PbSeO3 in P21/m was studied in LDA, where its mean atomic volume equals 15.1 Å3/atom. In experiments on it, the volume is 16.00 Å³/atom (diffraction).
FeNi3O4 in Pm-3m was studied in PBE (remark: not the ground state), where its mean atomic volume equals 9.6 Å3/atom.
Within PBE, Ga2Al4SbPAs4 in C222, No. 21 is found to have a mean atomic volume of 24.1 Å3/atom.
Within r2SCAN, B1 AlN is found to have a mean atomic volume of 8.2 Å3/atom. Experimentally, AlN (P63mc) has a volume of 10.43 Å³/atom (diffraction).
Within MACE-MPA-0 (machine-learned potential), KZnBi in P4/nmm, No. 129 is found to have a mean atomic volume of 32.1 Å3/atom.
Within PET-OMat-S (machine-learned potential), LaGa6 in P4/nbm, No. 125 is found to have a mean atomic volume of 20.8 Å3/atom.
Within PET-OMat-S (machine-learned potential), CoPtSi2 in Pmc21, No. 26 is found to have a mean atomic volume of 13.5 Å3/atom.
Within MACE-MPA-0 (machine-learned potential), Pb4Si4C5Ge3 in Pm, No. 6 is found to have a mean atomic volume of 18.4 Å3/atom.
Within PET-OMat-S (machine-learned potential), TiNbRu4Al2 in R-3m, No. 166 is found to have a mean atomic volume of 14.5 Å3/atom.
In3GaAs2Sb2 in P3m1, No. 156 was studied in PBE, where its mean atomic volume equals 31.4 Å3/atom.
Within SevenNet-l3i5 (machine-learned potential), Ta3CN2 in Amm2, No. 38 is found to have a mean atomic volume of 11.7 Å3/atom.
Within PBEsol, Pd4SiGe3 in P21/m, No. 11 is found to have a mean atomic volume of 15.5 Å3/atom.
Within PBEsol, PtCoNi2Si4 in Pm is found to have a mean atomic volume of 12.5 Å3/atom.
Within PET-OMat-S (machine-learned potential), HfMn2 in P63/mmc is found to have a mean atomic volume of 14.0 Å3/atom. When it is measured, the volume is 14.79 Å³/atom (diffraction).
Within PBE, Cu5Al in P2/m, No. 10 is found to have a mean atomic volume of 12.3 Å3/atom.
Within SevenNet-l3i5 (machine-learned potential), In4SnGeSi2O14 in Cm, No. 8 is found to have a mean atomic volume of 13.3 Å3/atom.
HfGeSn2O8 in Immm, No. 71 was studied in MACE-MPA-0 (machine-learned potential), where its mean atomic volume equals 11.9 Å3/atom.
Sr3GaN3 in P63/m was studied in r2SCAN, where its mean atomic volume equals 19.2 Å3/atom. Measurements on Sr3GaN3 (P63/m) find a volume of 19.25 Å³/atom (235 K, diffraction).
Within PBE, WPN in P3m1, No. 156 is found to have a mean atomic volume of 12.4 Å3/atom.
Within MEAM (force field), Fe2Co3 in C2/m is found to have a mean atomic volume of 11.4 Å3/atom.
Within PBEsol, ScB2 in Cmmm, No. 65 is found to have a mean atomic volume of 9.8 Å3/atom. In the lab, ScB2 (P6/mmm) shows a volume of 10.08 Å³/atom (diffraction).
Within PBEsol, CuO in P42/mmc, No. 131 is found to have a mean atomic volume of 10.7 Å3/atom. In the lab, CuO (C2/c) shows a volume of 9.85 Å³/atom (diffraction).
Within r2SCAN, zinc-blende SnC is found to have a mean atomic volume of 16.1 Å3/atom.
NiAsO3 in R3m, No. 160 was studied in LDA, where its mean atomic volume equals 10.7 Å3/atom.
Within PBE, Ga6BiPO14 in R3m, No. 160 is found to have a mean atomic volume of 12.1 Å3/atom.
Fe4Ni in C2/m, No. 12 was studied in EAM (force field), where its mean atomic volume equals 11.3 Å3/atom.
Within PBE, Sr4Zr2SnPbO12 in P4/m, No. 83 is found to have a mean atomic volume of 14.3 Å3/atom.
Within PET-OMat-S+D3(BJ) (machine-learned potential), BiSb3S4Br4 in Pm is found to have a mean atomic volume of 26.3 Å3/atom.
SrCeO3 in P3m1 was studied in PBE, where its mean atomic volume equals 15.7 Å3/atom.
InSe in Pnnm was studied in PET-OMAD-S+D3(BJ) (machine-learned potential), where its mean atomic volume equals 23.6 Å3/atom.
Within LDA, SnSi3 in Pmma, No. 51 is found to have a mean atomic volume of 22.4 Å3/atom.
Ta2O5 in Cmmm, No. 65 was studied in PBEsol, where its mean atomic volume equals 13.8 Å3/atom. When Ta2O5 (Pmmm) is measured, the volume is 12.73 Å³/atom (diffraction).